Calculated properties

In3NP2 (11-20) (P3m1, trigonal), t_film = 7.9 Å
functional: PBEsol
theoretical smallest direct gap: 0.816 eV

Y2GaAlN4 (Cm)
functional: r2SCAN
theoretical smallest direct gap: 1.808 eV

In2TeSe (P3m1, trigonal), 2D slab, N = 3 layers
functional: HSE06@PBE
theoretical smallest direct gap: 1.175 eV

Sb4SeTe5 (C2/m, monoclinic)
functional: PBE0@PBE
remark: doubtful: the step to a band edge, which was taken from another method's bands, may not hold here
theoretical smallest direct gap: 0.209 eV

SnGeTe2 (Cm, monoclinic)
functional: PBE
theoretical smallest direct gap: 0.472 eV

GeSi3 (100) (Pmn21, orthorhombic), H-passivated thin film, t = 3.9 Å
functional: r2SCAN
theoretical smallest direct gap: 3.566 eV

α-cristobalite silica (001), t_film = 5.3 Å
functional: GLLB-SC
theoretical smallest direct gap: 7.305 eV
experiment: bulk SiO2 (P42/mnm): optical gap 8.75 eV (single crystal, 290 K, optical absorption threshold)

Sc2Ge2S5 (P-3m1)
functional: PBE
theoretical smallest direct gap: 0.931 eV